First-principles data

| compound | symmetry | system | method | volume [Å3/atom] | experimental value |
|---|---|---|---|---|---|
| CdSnMg2Te4 | I-4 | - | AM05 | 37.3 | - |
| NiAs-type BaO | P63/mmc | at 8 GPa | r2SCAN | 18.8 | - |
| C10H11NTe | P-1 | at a pressure of 2 GPa | r²SCAN+D3(BJ) | 9.2 | C10H11NTe (P-1) at ambient pressure: volume = 11.24 Å³/atom (294 K, diffraction) |
| InGaSTe | Ima2 | at 4.5 GPa | HSE06 | 24.1 | - |
| Li5PSe | P4/mmm | - | HSE06 | 15.0 | - |
| Cd3Pb2Se4Te | R3m | - | HISS+SOC | 33.6 | - |
| HgZn3STe3 | R3m | under biaxial strain of +0.75% in the (0001) plane | Stillinger-Weber (force field) | 27.3 | - |
| RuPt2AgCu4 | R-3m | under biaxial strain of +1% in the (11-20) plane | PET-OMat-S (machine-learned potential) | 13.9 | - |